formula; symmetry; system; measured; functional; result
orthorhombic lithium thorium copper phosphide (LiThCuP2); Pnma; -; -; DFT (LDA); "density 7.24 g/cm^3; D(E_F) 0.10 per eV per atom"
AuCl; Cmme; carriers: holes; -; a thermal average over PBEsol's bands (fitted to HSE06's, with spin-orbit coupling); hole transport effective mass m*_σ from HSE06 bands 0.703 m_0
tetragonal sodium thallium telluride (NaTlTe2); I4/mcm; -; -; r2SCAN+rVV10; formation energy from the elements -0.5 eV per atom
RhAsTe; P213; temperature: 300, grain: 50; -; Boltzmann equation in PET-MAD (on a structure that the potential relaxed and DFT didn't); "phonon mean-free-path at a normalised accumulated thermal conductivity of 0.5 at 300 K (Peierls–Boltzmann equation, ML interatomic potential) 82.5 nm; κ_l,avg (grain size 50 nm, 300 K, MLIP-BTE) 7.5 W/(m·K)"
AgPd2Te3Se3; R3; -; -; DFT (LDA); "density 8.13 g/cm^3; D(E_F) 0.58 per eV per atom"
Zr2MoTc3; P63/mmc; -; -; DFT-PBE; "density 9.05 g/cm^3; energy above the convex hull of competing phases 16 meV per atom; atomization energy per atom 6.84 eV per atom; D(E_F) 1.19 per eV per atom"
rhombohedral calcium praseodymium nickel oxide (CaPrNi2O6); R32; -; -; DFT-r2SCAN; "density 6.20 g/cm^3; energy above the convex hull of competing phases 36 meV per atom; D(E_F) 0.15 per eV per atom"
rhombohedral lead bismuth niobium oxide (Pb2BiNbO6); R3; -; -; DFT-HSE06; "theoretical direct gap E_g^dir 4.22 eV; density 8.20 g/cm^3; energy above the convex hull of competing phases 58 meV per atom"
Hg3Te2I2; C2; -; -; DFT-r2SCAN; ion-clamped dielectric constant (r²SCAN) 7.32
hexagonal NSi3Ti5; P6_3/mcm; -; -; PBEsol, quasi-harmonic to first order; "α_L (directional mean, 300 K, PBEsol) 8.2 ppm/°C; linear thermal expansivity α averaged from 300 K to 1000 K using the PBEsol functional 9.4 ppm/°C; average Grüneisen parameter at 300 K (PBEsol) 1.57; PBEsol temperature derivative of pressure at constant volume at 300 K 4.12 MPa/K"
rhombohedral Br3Cl3Cs4Ge; R3c; -; -; r2SCAN+rVV10; magnetic moment per atom 0.0 Bohr magnetons per atom
monoclinic Li2SO4·H2O; P2_1; -; static permittivity 6.5 (298 K, component 33); DFT-r2SCAN; ε(0) 5
orthorhombic lithium titanium oxide (Li2Ti2O5); Ccc2; -; -; DFT-HSE06; theoretical direct gap E_g^dir 5.67 eV
orthorhombic lithium platinum hydride (Li2PtH2); Immm; -; -; DFT-r2SCAN; "density 7.10 g/cm^3; energy above the convex hull of competing phases -28 meV per atom; atomization energy per atom 3.25 eV per atom; D(E_F) 0.07 per eV per atom"
monoclinic B2CaO4; C2; -; -; DFT-r2SCAN; "high-frequency dielectric constant ε_∞ 2.74; lowest Γ-point optical vibrational wavenumber 142 cm-1; highest phonon frequency at Γ with the non-analytical term correction 1606 cm-1"
monoclinic P2PtS7; C2; -; -; rev-vdW-DF2; formation energy from the elements -0.2 eV per atom
orthorhombic Cs2O5Po2; Amm2; -; -; DFT-HSE06; magnetic moment per atom 0.0 Bohr magnetons per atom
triclinic As8O11; P1; -; -; G₀W₀@r2SCAN; "one-shot GW gap E_g to which the spectrum is adjusted 3.54 eV; theoretical G₀W₀ gap 3.54 eV"
orthorhombic potassium lead oxide (K2PbO3); Cmc2_1; -; K2PbO3 (P63/mcm): volume 15.87 Å³/atom (diffraction); r2SCAN+rVV10; V/N 18 Å³/atom
RbZn2AsTe; I4mm; -; -; DD-r2SCANH with spin-orbit coupling; offset of the lowest direct gap above the band gap computed with DD-r²SCANH 0.05 eV
KCuMnS2; I-4m2; -; -; DFT-r2SCAN; m_e* 0.90 m_0
cubic Li2HgBi intermetallic; Fm-3m; -; -; r2SCAN+rVV10; V/N 20 Å³/atom
Nd3Gd(BO3)4; Pm; -; -; r2SCAN, at 300 K with vibrations; r2SCAN volume at 300 K including vibrational effects 11.77 Å³/atom
orthorhombic BrOSc; Pmmn; -; -; r2SCAN+D4, averaged at 300 K; average hole effective mass 1.71 m_0
rhombohedral gadolinium iron hydride (GdFeH6); R-3m; -; -; DFT-r2SCAN; magnetic moment per atom 0.8 Bohr magnetons per atom
tetragonal InRbS6Si2; I4/mcm; -; -; DFT-HSE06; theoretical bandgap 4.0 eV
CuZnScF6; R3; -; -; DFT-r2SCAN; V/N 13 Å³/atom
tetragonal sodium lead copper telluride (NaPb4CuTe5); I-4; -; -; DFT-r2SCAN; V/N 32 Å³/atom
cubic Li2PdZn intermetallic; Fm-3m; -; -; DFT-r2SCAN; "density 5.79 g/cm^3; energy above the convex hull of competing phases 100 meV per atom; atomization energy per atom 2.50 eV per atom; D(E_F) 0.30 per eV per atom"
cubic cesium bismuth copper bromide (Cs2BiCuBr6); Fm-3m; -; -; r2SCAN+rVV10, averaged at 300 K; average hole effective mass 0.48 m_0
WOBr4; I4; start: r²SCAN; -; G₀W₀@r2SCAN; "minimum direct G0W0 band gap (r2SCAN starting point) 2.20 eV; smallest vertical gap minus band gap by single-shot GW on r2SCAN orbitals 0.00 eV"
trigonal PtSeTe; P3m1; -; -; DFT-r2SCAN; electrical resistivity at 300 K 49 μΩ-cm